Calculated properties

CsCl-type RuSi in Pm-3m, (110) surface, 10.3 Å film / PBEsol / surface energy γ 1.93 J m⁻²
InGaAlAs3 in Imm2 / r²SCAN / direction-averaged hole mass m<sub>h</sub> (harmonic mean) 0.157 m_e
alpha-dicobalt silicide (001), 10.5 Å film / PBEsol / work function Φ 4.75 eV
ordered ZnS<sub>0.6</sub>Se<sub>0.4</sub> (100) in #5, 4.3 Å film / LDA / calculated E<sub>g</sub> 2.05 eV
ordered In<sub>0.5</sub>Al<sub>1.5</sub>BN<sub>3</sub> in #1 / SCAN (remark: doubtful: the cells may differ in a second way, such as a distortion that only some of them made, so their differences needn't come from the stated change) / direction-averaged hole mass m<sub>h</sub> (harmonic mean) 1.614 m_e
InGa4Sb5 in Cm, Zn substituting for Ga (site 3 of 4), 8.33% Zn / PBEsol / lattice parameter a 14.47 Å / unit-cell parameter b 4.372 Å / c 10.67 Å / average distance from the impurity site to the 4 nearest atoms 2.601 Å / ΔV/V (per-atom volumes) -0.895 %
PbCdTe<sub>2</sub> in #166 / PBEsol / volume 29.8 A^3/atom
ordered Sn<sub>0.25</sub>Ge<sub>0.75</sub>S<sub>0.5</sub>Se<sub>0.5</sub> in #6 / HSE06@PBE / calculated largest spacing between adjacent energy levels near the Fermi level 1.471 eV / calculated energy gap between occupied and unoccupied states 1.471 eV
ZnGeCS in I212121, Se substituting for S, 1 in 8 / vdW-DF / calculated largest spacing between adjacent energy levels near the Fermi level 0.623 eV / calculated energy gap between occupied and unoccupied states 0.623 eV
ZnAl<sub>2</sub>O<sub>4</sub> (zinc aluminate) in #63, In-for-Zn substitution, 1 in 6 / mBJ / calculated largest spacing between adjacent energy levels near the Fermi level 4.650 eV / calculated energy gap between occupied and unoccupied states 0.000 eV
CuAu-I ordered In<sub>0.5</sub>Ga<sub>0.5</sub>As, Si-for-Ga substitution, 1 in 8 / PET-OMAD-S (machine-learned potential) / substitution energy 0.74 eV
CuAuSn in #139 / PBE (remark: doubtful: it includes the strain energy of another functional's geometry) / E<sub>f</sub> -0.03 eV per atom
C54 titanium disilicide (001) in #70, 12.7 Å film / AM05 (remark: doubtful: it includes the strain energy of another functional's geometry) / surface energy γ 2.21 J m⁻²
Nb<sub>3</sub>Te<sub>4</sub> in #176 / r²SCAN / lattice parameter a 10.80 Å / c 3.665 Å [lab value: a = 10.671, c = 3.647 Å (diffraction)]
2H-WSe2 in P63/mmc, neutral Se-on-W antisite, 24-atom cell / LDA / net spin magnetisation per cell 0.000 Bohr magnetons / highest spin magnetic moment among all atomic sites 0.000 Bohr magnetons
B<sub>2</sub>AsSb (11-20) in #160, 3.5 Å film / LDA / mean nearest-neighbour distance 2.011 Å / separation of the film's two opposite outermost atomic planes 2.331 Å / minimum atomic pair distance r<sub>min</sub> 1.946 Å